Simulation summary

With HSE06, we obtain for SnPd₅ (C2/m) (+1.5% equibiaxial strain in (010)) a computed bandgap of 0.00 eV.
Calculations on CaSiPAs (I2₁2₁2₁) with PBEsol (remark: without LO-TO splitting) yield a maximum zone-center phonon frequency (no LO-TO splitting) of 493 cm⁻¹.
Experimentally, unstrained AgAlO2 (Pna21) has a band gap of 2.95 eV (powder). Calculations on 2H delafossite silver aluminate (+2.25% shear deformation between [11-20] and [0001]) with HSE06 yield a computed bandgap of 2.88 eV.
With PBEsol, we obtain for Mg2Y3Ag (P4/mmm) an intrinsic resistivity at 300 K of 52.6 μΩ-cm.
Calculations on VTiHfN₃ (P3m1) with PET-OMat-S (machine-learned potential) yield a Hill shear modulus of 136.9 GPa, a Hill-averaged Young's modulus of 344.6 GPa, an elastic modulus C11 of 390.5 GPa, an elastic modulus C12 of 131.1 GPa, an elastic modulus C13 of 172.8 GPa and an elastic modulus C33 of 412.0 GPa.
With EAM (force field), we obtain for Ag₃Pt (Pm-3m) (-1% equibiaxial strain in (111)) a volume per atom of 15.8 A^3/atom.
Calculations on MoV₃Si₂ (Fmm2) with PBEsol+DMFT yield a largest screened d-shell local moment in the paramagnetic phase of 0.305 μB, an instantaneous d-shell moment (maximum over sites) of 1.915 μB and a QP mass enhancement of 1.295.
Calculations on PtSnTiS₆ (R3) with LDA yield a heat of formation of -0.75 eV per atom.
Calculations on Pb₄Te₂BrCl₃ (Cm) with LDA (remark: doubtful: it includes the strain energy of another functional's geometry) yield an excess enthalpy over a mechanical mixture of R-3m Pb₂TeBr₂ and R-3m Pb₂TeCl₂ of 1.169 meV per atom.
Calculations on Pt₂PdFe (P4/mmm) (uniaxial strain ∥ [110]: +1.5%) with r2SCAN yield a cell parameter a of 3.914 Å, a unit-cell parameter c of 3.830 Å, a volumetric mass density of 15.64 g cm⁻³, an average nearest-neighbor distance of 2.738 Å, a smallest first-neighbour distance of iron of 2.738 Å and a longest Fe bond length in the first coordination shell of 2.789 Å.
With PBEsol, we obtain for Co₂BaF₆ (P-31m) a lowest zone-center optical phonon frequency (negative if imaginary) of 74.41 cm⁻¹.
With r2SCAN+D3(BJ)-ATM, we obtain for PtMgSrGe₂ (I-4m2) (+0.75% equibiaxial strain in (001)) a volume per atom of 20.4 A^3/atom.